First-principles data

According to RPBE, a nanosheet of Sb2Te3 has an ionization energy of 4.96 eV.

According to PBEsol, the (10-10) face of Al6SbAs5 (P31m) (12.2 Å film) has an ionization energy of 5.27 eV.

According to PBEsol, the (11-20) face of ordered CdS0.6Se0.4 (R3m) (4.2 Å film) has an ionization energy of 5.85 eV.

At the PBE0 level, the (010) face of ordered Cd0.75Zn0.25O (C2/m) (4.9 Å film) shows an ionization energy of 5.83 eV.

At the PBEsol level, the (10-11) surface of TiO2 (P6222) (3.9 Å film) shows an ionization energy of 7.48 eV. In the lab, TiO2 (anatase, I41/amd) shows an ionisation energy of 7.3 eV (valence band maximum relative to vacuum).

According to PBEsol, the (100) face of ordered Ge0.25Si0.75 (C2/m) (6.3 Å film, hydrogen-capped) has an ionization energy of 4.80 eV.

At the PBEsol+D3 level, a nanosheet of SnSSe (P2/m) (3 layers) shows an ionization energy of 5.98 eV.

According to HSE06@PBE, the (100) face of ordered GaP0.8Sb0.2 (Imm2) (8.0 Å film) has an ionization energy of 5.55 eV.

According to PBE0@PBE, a nanosheet of SnZnS2 (R3m) (1 layer) (remark: doubtful) has an ionization energy of 6.88 eV.

According to PBE+D3(BJ), a nanosheet of ordered Sb2S1.5Se1.5 (Pmc21) (2 layers) (remark: doubtful) has an ionization energy of 5.05 eV.

According to revTPSS, a (100) film of HfO2 (about 9 Å thick, with Sn for the outermost Hf) has an ionization energy of 5.48 eV.

According to PBEsol, the (100) face of chalcostibite CuSbS2 (12.0 Å film) has an ionization energy of 5.10 eV. In the lab, CuSbS2 (Pnma) shows an ionisation energy of 4.98 eV (XPS).

At the PW91 level, the (10-10) face of ZnO (5.6 Å film) shows an ionization energy of 6.07 eV. Experiment gives it an ionisation energy of 7.82 eV ((10-10) face).

At the HSE06 level, the (11-20) face of MgScAlO4 (R3m) (8.2 Å film) shows an ionization energy of 6.64 eV.

At the PBE level, a nanosheet of GeBiSbTe4 (remark: doubtful) shows an ionization energy of 5.21 eV.

According to PBEsol, the (110) surface of rock-salt BaO (Fm-3m) (11.9 Å film) has an ionization energy of 2.75 eV. Measurements on BaO (Fm-3m) find an ionisation energy of 5 eV (photoemission threshold).

At the r2SCAN level, the (110) face of chalcopyrite GaP0.5As0.5 (9.8 Å film) shows an ionization energy of 5.35 eV.

At the PBEsol+D3(BJ) level, a nanosheet of 4H-SnS2 (P63mc) (1 layer) shows an ionization energy of 6.69 eV. Experiment gives SnS2 (P-3m1) an ionisation energy of 6.44 eV (single crystal, 300 K, slight surface contamination, possible band bending, XPS).

According to HSE06, the (110) face of GaSb (6.5 Å film) has an ionization energy of 4.89 eV. In the lab, the (110) surface of GaSb (F-43m) shows an ionisation energy of 4.79 eV (single crystal, (110) face, 1x1 surface).

According to PBE+D3(BJ), the (11-20) face of ordered Cs0.5K0.5Br (R-3m) (5.0 Å film) has an ionization energy of 5.65 eV.

According to PBE+D3(BJ), a nanosheet of NbMoReS6 (Cm) (3 layers) (remark: doubtful) has an ionization energy of 5.11 eV.

At the PBE level, the (111) surface of antifluorite Na2S (Fm-3m) (7.5 Å film) shows an ionization energy of 4.00 eV.

According to AM05, the (11-20) face of CuPt-ordered In0.5Al0.5P (R3m) (6.0 Å film) has an ionization energy of 5.24 eV.

According to PBEsol, the (11-20) face of ordered Mg0.5Zn0.5O (R-3m) (7.6 Å film) has an ionization energy of 4.62 eV.

At the HSE06@PBE level, a nanosheet of Mg4H2O5 (P-3m1) (1 layer) shows an ionization energy of 4.98 eV.

According to LDA, a nanosheet of 3R-InSe (1 layer) has an ionization energy of 6.22 eV.

According to rev-vdW-DF2, a nanosheet of WSSe (remark: doubtful) has an ionization energy of 5.18 eV.

At the r2SCAN level, the (010) face of LaAsTe (Pnma) (4.1 Å film) shows an ionization energy of 5.18 eV.

At the PBEsol level, a slab cut parallel to the (110) plane of LiZnN (about 10 Å thick, with In for the outermost Li) shows an ionization energy of 4.10 eV.

At the PBEsol level, the (11-20) face of wurtzite MgO (5.0 Å film) shows an ionization energy of 5.43 eV. Experiment gives MgO (Fm-3m) an ionisation energy of 9.1 eV (UPS).

At the PBEsol level, a nanosheet of Sb3In2GaSe6Te3 (remark: doubtful) shows an ionization energy of 4.63 eV.

At the PBEsol level, the (001) face of rock salt BaSe (Fm-3m) (16.4 Å film) shows an ionization energy of 4.27 eV. Experiment gives BaSe (cubic, Fm-3m) an ionisation energy of 4.7 eV (298 K, photoelectric threshold).